crystal; space group; system; functional; remark; result; measured
CsCl-type ScMg; -; -; DFT (r2SCAN); -; "DOS near E_F (about ±0.2 eV) 1.065 states/eV per atom; Fermi velocity averaged over the Fermi surface 3.623 10⁵ m/s"; -
ordered Hf0.25Ti0.75O2; Pmmm; -; GFN1-xTB (tight binding); -; computed bandgap energy 1.3 eV; -
Ga2TeSe; R-3m; -2% biaxial strain in the (11-20) plane; DFT-PBEsol; -; "lattice constant c 19.14 Å; crystallographic density D_x 6.611 g/cm3; average distance from each atom to its closest neighbor 2.722 Å; shortest Te–neighbor distance in the first coordination shell 2.820 Å; d_max from Te to its first coordination shell 2.865 Å; out-of-plane strain ε_⊥ for the (11-20) orientation 1.963 %"; -
NaAsSeTe; R3m; -; PET-MAD-S 1.6 (machine-learned potential); -; "arithmetic mean of the Voigt and Reuss shear moduli 13.49 GPa; Young's modulus E in the Hill approximation 36.05 GPa; C11 61.83 GPa; C12 34.86 GPa; C13 21.93 GPa; C33 52.60 GPa"; -
RbAsTe2; P4/mbm; -; DFT (r2SCAN); -; atomic volume 36 Å³ per atom; -
cubic perovskite PbCsBr3; -; under uniaxial strain of +3% in the [110] direction; DFT-PBEsol; -; computed bandgap energy 1.4 eV; -
ordered Sn0.5Si0.5O2; C2; (100)-plane biaxial strain: +3%; HSE06@PBE; -; computed bandgap energy 4.5 eV; -
GaSbSe2Te; -; two-dimensional (2D) nanosheet, biaxial in-plane strain ε = +1.5%; DFT (LDA); doubtful; E_vac − E_CBM 5.3 eV; -
Nb2TiN3; P-3m1; -; PET-OMAD-S (machine-learned potential); -; frequency of the lowest Γ-point optical mode (negative values denote imaginary frequencies) 128.4 cm^-1; -
trigonal Te; -; under uniaxial strain of +1.2% in the [0001] direction; PBE+D3(BJ); -; frequency of the lowest Γ-point optical mode (negative values denote imaginary frequencies) 79.89 cm^-1; -
CoFe3; Cmmm; -; DFT (LDA); -; magnetic moment 2.1 μB/atom; Fe0.75Co0.25 (alloy, Im-3m): saturation moment per atom 2.45 μB (magnetization)
2H-Si0.5Ge0.5; -; under uniaxial strain of -4.5% in the [11-20] direction; GFN1-xTB (tight binding); without LO-TO splitting; highest phonon wavenumber at q = 0 (without LO–TO splitting) 353 cm^-1; Si0.5Ge0.5 (diamond-type random alloy, Fd-3m): highest zone-centre phonon 490 cm⁻¹ (film, 300 K, Raman scattering)
HgClI; P-4m2; -; PBE+D3(BJ); without LO-TO splitting; highest phonon wavenumber at q = 0 (without LO–TO splitting) 210 cm^-1; -
ordered Mg0.5Cd0.5Te; P4/mmm; ε = -1.5% along [001], all other strain components zero; DFT-PBEsol; without LO-TO splitting; highest phonon wavenumber at q = 0 (without LO–TO splitting) 193 cm^-1; -
ZnSnN2; P21/c; -; SevenNet-l3i5 (machine-learned potential); -; ΔH_f 0.1 eV per atom; -
Ga2BaH2; P-3m1; under uniaxial strain of +3% in the [0001] direction; DFT (r2SCAN); -; "a-axis length 4.495 Å; lattice constant c 5.105 Å; crystallographic density D_x 5.182 g/cm3; shortest Ba–neighbor distance in the first coordination shell 2.691 Å; d_max from Ba to its first coordination shell 2.691 Å; mean ε_trans -0.410 %"; unstrained Ga2BaH2 (P-3m1): a = 4.529, c = 4.899 Å (diffraction)
ordered Zr0.75Ti0.25PtSi; Pm; (001)-plane biaxial strain: -1%; DFT (r2SCAN); doubtful: the average over energy may be far from the value at the Fermi level itself, and can even change the other way; DOS near E_F (about ±0.4 eV) 0.278 states/eV per atom; -
corundum-type In2O3; R-3c; +2.4% biaxial strain in the (0001) plane; LAK; -; computed min. direct gap 1.754 eV; unstrained In2O3 (cubic bixbyite, Ia-3): optical gap 3.75 eV
monoclinic ZrO2; P21/c; +2.4% uniaxial strain along [100]; rigid-ion Morse (force field); -; "strain-induced change in total energy 5.331 meV/atom; stress along the uniaxial loading direction (positive for tension) 6.076 GPa"; -
Na2GeO3; Cmc21; at 15 GPa; DFT (r2SCAN); doubtful; hole effective mass (harmonic mean over directions) 3.128 m₀; -
Ni2AuPtSi2; P3m1; (0001)-plane biaxial strain: -1%; PET-OMAD-S (machine-learned potential); -; "strain-induced change in total energy 2.047 meV/atom; mean in-plane stress (negative in compression) -2.383 GPa"; -
ordered Ge0.25Si0.75; C2/m; under uniaxial strain of -1.5% in the [100] direction; MACE-MPA-0 (machine-learned potential); -; atomic volume 21 Å³ per atom; -
NiPt8Fe7; Cmmm; at 16 GPa; DFT-PBE; -; "DOS near E_F (about ±0.4 eV) 0.767 states/eV per atom; spin polarization P close to the Fermi level -28.81 %; maximum local spin moment 2.980 Bohr magnetons"; -
LuAgK2Cl6; Fm-3m; at 1 GPa; HSE06+D3(BJ)-ATM; -; computed min. direct gap 5.519 eV; -